Calculated properties

According to HSE, Al2 Si1 Te1 (space group I-42d) has a calculated band-gap energy of 1.59 eV.

At the r²SCAN level, Fe4 Ir1 (space group R-3m) shows a calculated band-gap energy of 0.00 eV.

According to GGA-PBEsol, As1 Ga1 Y2 (space group Cmcm) has a calculated band-gap energy of 0.00 eV.

According to r²SCAN, antiperovskite Cr3GaN (space group Pm-3m) (no spin) has a calculated band-gap energy of 0.00 eV.

According to r2SCAN+U, Cu1 Li2 O8 W2 (space group P-1) has a calculated band-gap energy of 2.28 eV.

At the HSE level, Ba2NbO3N (space group Cmcm) shows a calculated band-gap energy of 1.51 eV.

At the HSE level, Ag1 Hg1 Se3 Tl1 (space group Cm) shows a calculated band-gap energy of 0.00 eV.

According to r2SCANh, Cr1 Ni1 S4 Ti1 (space group Cm) has a calculated band-gap energy of 0.94 eV.

According to HSE, Cr1 Cs4 Se4 (space group P4_2/nmc) has a calculated band-gap energy of 1.95 eV.

At the HSE level, Sb2 Se1 (space group P-3m1) shows a calculated band-gap energy of 0.00 eV.

According to HSE, O4 Si1 Zr1 (space group I4_1/amd) has a calculated band-gap energy of 6.45 eV. Measurements on O4 Si1 Zr1 (I41/amd) find a band gap of 6.5 eV (body-centred tetragonal, approximate).

According to DD-RSH-CAM with spin-orbit coupling, chalcopyrite MgSnP2 has a calculated band-gap energy of 2.24 eV.

At the HSE level, Sr3MnTiO7 (space group I4mm) shows a calculated band-gap energy of 2.03 eV.

According to GW (G₀W₀@HSE06), O9 Ta3 Y1 (space group P2_1/m) has a calculated band-gap energy of 5.65 eV.

According to r²SCAN, Ag1 La5 S8 (space group I-4) has a calculated band-gap energy of 1.86 eV.

At the r2SCAN+rVV10 level, Ca1 I4 Li2 (space group P4_122) shows a calculated band-gap energy of 4.40 eV.

According to r²SCAN, pyrochlore Lu2Ti2O7 has a calculated band-gap energy of 3.07 eV.

According to r²SCAN, Mg2 O8 P2 Sr1 (space group P-3) has a calculated band-gap energy of 5.54 eV.

At the r²SCAN level, Cu3 La3 Ni2 (space group P-62m) shows a calculated band-gap energy of 0.00 eV.

At the HSE level, Li1 N3 Si2 (space group Cmc2_1) shows a calculated band-gap energy of 6.50 eV. In experiments on it, the optical gap is 6.4 eV (the energy of exciton creation, at an unstated temperature, by diffuse reflectance).

According to GW (G₀W₀@HSE06), HgZn3Te4 (space group I-42m) has a calculated band-gap energy of 1.89 eV.

According to r²SCAN, Co2 H6 Sr1 (space group Pmma) has a calculated band-gap energy of 0.00 eV.

According to HSE, As1 K3 Se3 (space group P2_13) has a calculated band-gap energy of 3.00 eV.

According to HSE, O5 Sc2 Sr2 (space group C2/m) has a calculated band-gap energy of 5.26 eV.

According to GW (G₀W₀@r2SCAN), cubic Mg3N2 has a calculated band-gap energy of 3.29 eV. In the lab, it shows a band gap of 2.8 eV (anti-bixbyite).

According to HSE, Ni2 O9 V4 (space group Cc) has a calculated band-gap energy of 1.91 eV.

At the HSE level, Hg2CdTe3 (space group Cc) shows a calculated band-gap energy of 0.48 eV.

At the HSE level, Ca1 I1 O2 Sb1 (space group P2_1/m) shows a calculated band-gap energy of 3.53 eV.

At the r²SCAN level, F1 O7 Ta3 (space group Cmmm) shows a calculated band-gap energy of 2.52 eV.

At the HSE level, Er1 Pd1 Sb1 (space group F-43m) (remark: 4f levels left out) shows a calculated band-gap energy of 0.43 eV. In experiments on it, the band gap is 0.28 eV (polycrystal, Arrhenius slope of high-temperature resistivity).

At the HSE level, C2H6TeSBr4 (space group P-1) shows a calculated band-gap energy of 2.59 eV.

According to HSE, Ca1 Cl1 H1 O1 (space group P6_3mc) has a calculated band-gap energy of 6.98 eV.